Simulation summary

An Au dopant on a Nb site in wolframite-type scandium niobate [P2/c, No. 13] (1 of 4 replaced) was studied in DFT-HSE06, where its computed widest gap near the Fermi level equals 3.244 eV and its computed gap between filled and empty levels equals 3.244 eV. In the lab, undoped ScNbO4 (monoclinic wolframite-type, P2/c) shows a band gap of 4.8 eV (powder, UV-vis diffuse reflectance).

TlHfS2Cl [P21/m] was studied in DFT-HSE06, where its shortest distance between two atoms equals 2.427 Å.

Within PET-OMAD-S (machine-learned potential), CsAsH [C2/m] is found to have a shear modulus (Hill average) of 6.46 GPa, a Young's modulus (Hill average) of 15.82 GPa, a Poisson's ratio (Hill average) of 0.225, a longitudinal speed of sound in a polycrystal of 2.103 km/s, a transverse speed of sound in a polycrystal of 1.253 km/s and an elastic Debye temperature of 135.8 K.

TaNbWSi6 [Fmm2] was studied in PBEsol+DMFT, where its largest lasting moment of a d shell in the paramagnet equals 0.071 μB, its largest instantaneous moment of a d shell equals 1.710 μB and its mass enhancement of the quasiparticles equals 1.023.

Within DFT-PBEsol, Sr substituting for Ba in BaLaTe2 [R3m] (1 in 7) is found to have a lattice constant a of 4.527 Å, a lattice constant c of 24.57 Å, a mean distance from the doped site to its 6 nearest neighbours of 3.365 Å and a change in volume per atom of -0.825 %.

A neutral O interstitial defect in Rh6MnSc [Pmmm, No. 47] (supercell size: 32 atoms, reference: pure elements) was studied in DFT-PBEsol, where its formation energy equals -1.21 eV.

An Al dopant on a Sn site in SnGe2 [I41/amd, No. 141] (1 of 10 replaced) was studied in N12 (remark: doubtful: it includes the strain energy of another functional's geometry), where its substitution energy equals 0.39 eV.

An Ag dopant on a Cu site in CuKH2 [C2/m, No. 12] (1 of 8 replaced) was studied in B3PW91, where its computed widest gap near the Fermi level equals 2.662 eV and its computed gap between filled and empty levels equals 2.662 eV.

A neutral Ag-on-Pd antisite in Mg4RhPd2Ag [R-3m] (32-atom cell, from the pure elements) was studied in DFT-PBEsol, where its formation energy equals 0.96 eV.

Within DFT-r2SCAN, a neutral O vacancy (site 1 of 2) in FeSb2O6 [P42/mnm] (36-atom cell) is found to have a density of states within about 0.4 eV of the Fermi level of 0.180 states/eV per atom, a spin polarisation near the Fermi level of -68.23 %, a net spin moment of the cell of 17.21 μB and a largest spin moment on one atom of 3.787 μB.

Within MS-PBEl, TaNb2 [I4/mmm] (remark: doubtful: it includes the strain energy of another functional's geometry) is found to have a formation energy of 0.00 eV per atom.

ordered In0.75Ga0.25P0.75Sb0.25 [Amm2, No. 38] was studied in PET-OMat-S (machine-learned potential), where its volume equals 27.3 Å³ per atom.

Within PET-MAD-S 1.6 (machine-learned potential), Ga4In3CdZn4 [I4mm, No. 107] is found to have a bulk modulus of 52 GPa.

A Bi dopant on a Si site in CdLi2SiO4 [Pmn21, No. 31] (1 of 4 replaced) was studied in mBJ, where its net spin moment of the cell equals 1 μB and its largest spin moment on one atom equals 0.295 μB.

Within DFT-r2SCAN, VTiNb2S5O3 [Cm, No. 8] is found to have a volume of 17.2 Å³ per atom.

Within DFT-HSE06, Sc3In3Ga2N8 [Pm] is found to have a computed widest gap near the Fermi level of 2.392 eV and a computed gap between filled and empty levels of 2.392 eV.